{"formula": "rhombohedral LaBiAl2O6", "sg": "#155", "xc": "r2SCANh", "computed direct band gap [eV]": 3.984}
{"formula": "monoclinic TiTaAl6", "sg": "#12", "case": "under biaxial strain of +2% in the (001) plane", "xc": "WC", "mean density of states in a window of roughly ±0.2 eV centred on E_F [states/eV per atom]": 0.298}
{"formula": "hexagonal Ge3Si", "sg": "#186", "xc": "r2SCAN", "computed direct band gap [eV]": 0.520}
{"formula": "B2 MgAg", "sg": "#221", "expt.": "C11 = 85.35 GPa (beta', single crystal, 200 K), C12 = 56.4 GPa (at 300 K, by ultrasonic pulse-echo, on a single crystal)", "xc": "PBEsol", "mean density of states in a window of roughly ±0.2 eV centred on E_F [states/eV per atom]": 0.285, "average v_F [10⁵ m/s]": 12.86, "isotropic shear modulus μ (Hill approximation) [GPa]": 30.90, "E_VRH [GPa]": 81.28, "elastic constant C11 [GPa]": 89.73, "elastic constant C12 [GPa]": 65.19}
{"formula": "monoclinic Ca2VN3", "sg": "#15", "xc": "PBEsol", "lowest optical-branch frequency at the BZ center (negative for an imaginary mode) [1/cm]": 78.87, "orientationally averaged electronic relative permittivity ε_r,∞": 7.074, "directionally averaged long-wavelength refractive index": 2.660}
{"formula": "tetragonal LiGdO2", "sg": "#141", "xc": "PBE", "magnetic moment per atom [μB per atom]": 1.75}
{"formula": "monoclinic Pb3SSe2", "sg": "#12", "case": "ε_biax = +3.6% in the (001) plane, all other strains zero", "xc": "AM05", "computed VBM–CBM gap [eV]": 0.39}
{"formula": "wurtzite GaN", "sg": "P63mc", "case": "-1% biaxial strain in the (0001) plane", "expt.": "unstrained GaN (P63mc): band gap = 3.5 eV (bulk)", "xc": "GW (G0W0 from PBE)", "computed direct band gap [eV]": 2.900}
{"formula": "monoclinic InGa2Al3As6", "sg": "#6", "case": "[010]–[001] shear strain: +3%", "xc": "PBE+D3", "computed direct band gap [eV]": 0.874}
{"formula": "monoclinic Pd2TeSeS2", "sg": "#7", "case": "+1.2% axial strain in the [001] direction", "xc": "PBEsol", "remark": "doubtful: it relaxed to a cell whose proportions differ from the given one's by over 8%", "atomic volume [Å3/atom]": 21.3}
{"formula": "T2-phase NaNbO3", "expt.": "NaNbO3 (Pbcm): volume = 11.88 Å³/atom (diffraction)", "xc": "SevenNet-0 (machine-learned potential)", "atomic volume [Å3/atom]": 12.5}
{"formula": "Ti3Pt2NiGe3", "sg": "I-4m2", "xc": "GW (G0W0 from PBEsol)", "computed VBM–CBM gap [eV]": 0.88}